alpha-germanium(II) selenide [Pnma], C substituting for Se, substitution level 1/16
functional: mBEEF
calculated widest DOS gap near the Fermi level E_F: 1.028 eV
calculated HOMO-LUMO energy gap ΔE_HL: 1.028 eV
observed: undoped GeSe (orthorhombic, Pnma): band gap 1.14 eV (single crystal)

ThBaP2O8 [C2/c], neutral Th antisite on the Ba site, simulation box of 48 atoms
functional: CAM-B3LYP
calculated widest DOS gap near the Fermi level E_F: 6.218 eV
calculated HOMO-LUMO energy gap ΔE_HL: 4.340 eV
net spin magnetisation per cell: 2 μB
largest single-site spin moment (m_max): 1.191 μB

Sn4Ca3SrO12 [Pm], In substituting for Sn (site 2 of 2), substitution level 1/8
functional: HSE
calculated widest DOS gap near the Fermi level E_F: 3.449 eV
calculated HOMO-LUMO energy gap ΔE_HL: 0.198 eV
net spin magnetisation per cell: 1 μB
largest single-site spin moment (m_max): 0.394 μB

ZnCdMgO3 [P-4m2], Cl substituting for O (next to 2 Cd and 2 Zn), substitution level 1/24
functional: HSE
calculated widest DOS gap near the Fermi level E_F: 2.064 eV
calculated HOMO-LUMO energy gap ΔE_HL: 0.000 eV